{"formula": "rhombohedral CsErSe2", "sg": "R-3m", "xc": "r2SCAN+rVV10", "formation energy per atom [eV atom⁻¹]": -2.03}
{"formula": "rhombohedral CaTi(BO3)2", "sg": "R-3", "xc": "r²SCAN", "formation energy per atom [eV atom⁻¹]": -3.05}
{"formula": "YIrAl", "sg": "Pnma", "xc": "GGA-PBEsol", "formation energy per atom [eV atom⁻¹]": -0.92}
{"formula": "cubic ScF3", "experiment": "formation enthalpy -1630 kJ/mol (298 K, thermochemical tables)", "xc": "r²SCAN", "formation energy per atom [eV atom⁻¹]": -4.26}